Simulation summary

α-KHF2 in I4/mcm / DFT (PBEsol) / volume per atom 13.3 Å^3/atom [experiment: volume = 13.68 Å³/atom (diffraction)]
rocksalt AgCl in No. 225 / DFT (PBE) / vL (polycrystal) 3.151 km s⁻¹ / transverse wave speed cT in a polycrystalline solid 1.152 km s⁻¹ / Debye temperature (elastic) 139.4 K [experiment: longitudinal speed of sound = 3.114 km/s (rock salt, 295 K, Hill average of single-crystal elastic constants, ultrasonic pulse), transverse speed of sound = 1.194 km/s (rock salt, 293 K, Hill average of single-crystal constants, ultrasonic pulse), Debye temperature = 180 K (calorimetric, fit at T near theta/2)]